DFT results

| Crystal | Symmetry | System | measured | Method | Result |
|---|---|---|---|---|---|
| B4N3P | P-6m2 | - | - | rev-vdW-DF2 | lattice constant a 2.728 Å; c-axis length 13.24 Å; ρ 2.261 g cm⁻³; nearest-neighbor distance averaged over all atoms 1.575 Å |
| Pb2SeTe | R-3m | P = 1 GPa | - | PBEsol | lattice constant a 4.402 Å; c-axis length 21.54 Å; ρ 8.559 g cm⁻³; nearest-neighbor distance averaged over all atoms 3.078 Å; shortest Pb–neighbor distance in the first coordination shell 3.044 Å; longest Pb bond length in the first coordination shell 3.182 Å |
| T′-neodymium cuprate | - | - | a = 3.949, c = 12.187 Å (293 K, diffraction), density 7.3 g/cm³ (tetragonal) | PBE | lattice constant a 3.950 Å; c-axis length 11.98 Å; ρ 7.390 g cm⁻³; nearest-neighbor distance averaged over all atoms 2.177 Å |
| T′-praseodymium cuprate | I4/mmm | - | a = 3.961, c = 12.22 Å (298 K, powder XRD) | PBE | lattice constant a 3.970 Å; c-axis length 11.93 Å; ρ 7.231 g cm⁻³; nearest-neighbor distance averaged over all atoms 2.189 Å; shortest Cu–neighbor distance in the first coordination shell 1.985 Å; longest Cu bond length in the first coordination shell 1.985 Å |
| PdAuSn8 | C222 | (001) biaxial strain, ε = -1.5% | - | r2SCAN | lattice constant a 6.402 Å; unit-cell parameter b 11.51 Å; c-axis length 6.604 Å; ρ 8.550 g cm⁻³; nearest-neighbor distance averaged over all atoms 2.805 Å; shortest Pd–neighbor distance in the first coordination shell 2.789 Å |
| PdAg3Cu2Sn2 | Pm | (100) biaxial strain, ε = -1% | - | PBEsol | lattice constant a 4.967 Å; unit-cell parameter b 4.500 Å; c-axis length 5.804 Å; ρ 10.17 g cm⁻³; nearest-neighbor distance averaged over all atoms 2.742 Å; shortest Pd–neighbor distance in the first coordination shell 2.714 Å |
| Pd3Ni3GeSi2 | P-6 | - | - | PBE | lattice constant a 6.227 Å; c-axis length 3.516 Å; ρ 8.776 g cm⁻³; nearest-neighbor distance averaged over all atoms 2.398 Å |
| NiAs-type PtSn | P63/mmc | - | a = 4.104, c = 5.436 Å (NiAs type, 298 K), density 13.18 g/cm³ (niggliite, nickeline group) | PBE | lattice constant a 4.183 Å; c-axis length 5.513 Å; ρ 12.48 g cm⁻³; nearest-neighbor distance averaged over all atoms 2.768 Å |
| TaSiC2 | P3m1 | -0.5% biaxial strain in the (0001) plane | - | PBE | lattice constant a 3.205 Å; c-axis length 16.61 Å; ρ 7.855 g cm⁻³; nearest-neighbor distance averaged over all atoms 1.967 Å; shortest Ta–neighbor distance in the first coordination shell 2.044 Å; longest Ta bond length in the first coordination shell 2.169 Å |
| SrFeO2 | P4/mmm | - | a = 3.991, c = 3.475 Å (diffraction) | PBEsol | lattice constant a 3.838 Å; c-axis length 3.474 Å; ρ 5.694 g cm⁻³; nearest-neighbor distance averaged over all atoms 2.086 Å; shortest O–neighbor distance in the first coordination shell 1.919 Å; longest O bond length in the first coordination shell 1.919 Å |
| lithium manganese(III) oxide | Fddd | - | - | PBE+U | lattice constant a 8.074 Å; unit-cell parameter b 8.117 Å; c-axis length 9.383 Å |
| CdHgSSe | P3m1 | (0001) biaxial strain, ε = -1% | - | PBEsol | lattice constant a 4.195 Å; c-axis length 6.974 Å; ρ 6.624 g cm⁻³; nearest-neighbor distance averaged over all atoms 2.555 Å; shortest Cd–neighbor distance in the first coordination shell 2.526 Å; longest Cd bond length in the first coordination shell 2.609 Å |